First-principles data

We ran GGA-PBEsol on YScAl₂N₄ (yttrium scandium aluminum nitride) (P2/m) and found that its formation energy is -1.5 eV/atom.
When Sr2MgReS6 (I4/m) is calculated with GGA-PBEsol, the density of states within about 0.2 eV of the Fermi level is 0.507 states/eV per atom, the spin polarisation near the Fermi level is 8.94 %, the largest spin moment on one atom is 0.113 μB and the energy relative to the Fm-3m structure is -82.46 meV/atom.
When BiFe₃O₆ (bismuth iron oxide) (Cmcm) is calculated with PBE+U, the largest spin moment on one atom is 4.180 μB.
We ran GGA-PBEsol on YFe5 (P6/mmm) and found that its density of states within about 0.2 eV of the Fermi level is 0.894 states/eV per atom, its spin polarisation near the Fermi level is 8.74 % and its largest spin moment on one atom is 1.979 μB.
We ran revTPSS on Ta₂O₅ (tantalum oxide) (Pbam) (remark: doubtful: it includes the strain energy of another functional's geometry) and found that its energy relative to the I4/mmm structure is -58.24 meV/atom.
We ran DFT-LDA on Ce3Al (Pm-3m) and found that its volume is 23 Å³/atom. As measured, Ce3Al (P63/mmc) has a volume of 29.27 Å³/atom (diffraction).
We ran revTPSS on a 2D sheet of GeSe (εxx = +3%, other strain components zero, x ∥ shortest lattice vector) and found that its electron affinity is 3.5 eV.
When L12 NiPt₃ is calculated with GGA-PBEsol, the elastic constant C12 is 223.4 GPa, the elastic constant C44 is 120.1 GPa, the largest spin moment on one atom is 0.643 μB, the Poisson's ratio (Hill average) is 0.339, the longitudinal speed of sound in a polycrystal is 4.583 km/s and the transverse speed of sound in a polycrystal is 2.260 km/s.
When KCr₃O₈ (potassium chromium oxide) (C2/m) (AFM, alternating (010) planes) is calculated with PBE0, the net magnetic moment is 0.0 μB/atom.
When ZnGeO3 (C2/m) (on the lattice of ZnSnO3) is calculated with HSEsol, the theoretical band gap is 2.0 eV.
We ran SCAN on HfTaVSi₆ (hafnium tantalum vanadium silicide) (P2) (remark: doubtful: it includes the strain energy of another functional's geometry) and found that its formation energy is -0.4 eV/atom.
When hexagonal close-packed Pd is calculated with RPBE, the volume is 16 Å³/atom. As measured, Pd (Fm-3m) has a volume of 14.71 Å³/atom (diffraction).
When HfWTi₂Si₄ (hafnium tungsten titanium silicide) (Pm) (-1.5% (001) biaxial strain) is calculated with GGA-PBEsol, the density of states within about 0.2 eV of the Fermi level is 0.501 states/eV per atom, the energy relative to the unstrained cell is 6.581 meV/atom and the mean in-plane stress, positive in tension is -4.618 GPa.
When ordered Ba₀.₅Sr₀.₅O (Imma) (P-1 ordering) is calculated with SevenNet-0 (machine-learned potential), the formation energy is -2.6 eV/atom.
When Pt₂AuAg intermetallic (Pmm2) (keeping the Ni₂AuAg lattice) is calculated with GGA-PBEsol, the theoretical band gap is 0.0 eV.
We ran LAK on SnMoS₄ (tin molybdenum sulfide) (P-6m2) and found that its theoretical band gap is 0.3 eV.
We ran PET-OMAD-S+D3(BJ) (machine-learned potential) on GaAl₂Sb₃ (gallium aluminum antimonide) (P3m1) (+2.4% (10-10) biaxial strain) and found that its lowest optical phonon at the zone centre (negative if imaginary) is 43.47 cm⁻¹.
We ran GGA-PBE on In₆P₄SbAs (Cm) (remark: doubtful: it includes the strain energy of another functional's geometry) and found that its formation energy is -0.2 eV/atom.
We ran r2SCAN+D3(BJ) on ZrSnSSe₃ (P3m1) (+1.2% (0001) biaxial strain) and found that its theoretical smallest direct gap is 1.355 eV.
We ran GGA-PBEsol on In₂GaP₂Sb (P3m1) and found that its density is 5.060 g/cm³, its mean distance to the nearest neighbour is 2.507 Å, its lattice constant a is 4.194 Å, its lattice constant c is 10.41 Å and its mean distance from the P site to its 4 nearest neighbours is 2.510 Å.
We ran MACE-MPA-0 (machine-learned potential) on RuIn₃ intermetallic (P4₂/mnm) (+3.6% (001) biaxial strain) and found that its energy relative to the unstrained cell is 24.36 meV/atom and its mean in-plane stress, positive in tension is 4.644 GPa.
We ran GGA-PBE on cubic SrTiO3 (Pm-3m) (-1.5% biaxial strain in the (001) plane) and found that its density is 5.080 g/cm³, its mean distance to the nearest neighbour is 2.112 Å, its shortest distance from Ti to its first shell of neighbours is 1.941 Å, its longest distance from Ti to its first shell of neighbours is 1.990 Å and its strain normal to the (001) plane is 0.983 %. In experiments on unstrained SrTiO3 (Pm-3m), the density is 5.1 g/cm³.
We ran PET-OMat-S (machine-learned potential) on ordered Sr₀.₅Ca₀.₅H₂ (Pmn2₁) and found that its shear modulus (Hill average) is 29.95 GPa, its Young's modulus (Hill average) is 72.14 GPa, its Poisson's ratio (Hill average) is 0.204, its longitudinal speed of sound in a polycrystal is 5.446 km/s, its transverse speed of sound in a polycrystal is 3.320 km/s and its elastic Debye temperature is 459.4 K.
We ran PET-MAD-S 1.6 (machine-learned potential) on ordered Ta₀.₅Nb₀.₅C (P-6) and found that its volume is 12 Å³/atom.